Compound  Symmetry  Case  Theory  Mean atomic volume [Å3/atom]  observed
tetragonal BiCu2O4  I4_1/a  -  r2SCAN+U+rVV10  11  -
monoclinic RaSi3O7  P2_1  -  DFT-HSE06  16  -
trigonal Th2O2S  P-3m1  -  DFT-PBEsol  18  -
CaAs  P-62m  -  DFT-r2SCAN  26  volume = 26.39 Å³/atom (diffraction)
trigonal Bi3NiGe2Sb3O18  P321  -  DFT-r2SCAN  13  -
tetragonal KLa2AuTe6  P4/nmm  -  DFT-r2SCAN  32  -
cubic Sr26HgO27  Fm-3m  without spin polarization  DFT-r2SCAN  17  -
Ge  C2/m  -  r2SCAN+rVV10  23  Ge (Fd-3m): volume = 22.63 Å³/atom (diffraction)
orthorhombic RbKBeSiSe4  F222  -  r2SCAN+rVV10  28  -
orthorhombic BaLa4Cu4Au  Cmcm  -  DFT-PBEsol  25  -
triclinic Pd15CuBeBi7  P1  -  DFT-r2SCAN  18  -
tetragonal Mn16Ni47B  I4/mmm  -  DFT-r2SCAN  11  -
CsLa2Y2Te5  P63/mmc  -  r2SCAN+rVV10  35  -
triclinic AgGa7Ti8O28  P1  -  DFT-HSE06  13  -
Pt2CoAl  P4/mmm  -  DFT-r2SCAN  14  -
monoclinic Mg7Be8InS16  P2  -  r2SCANh  18  -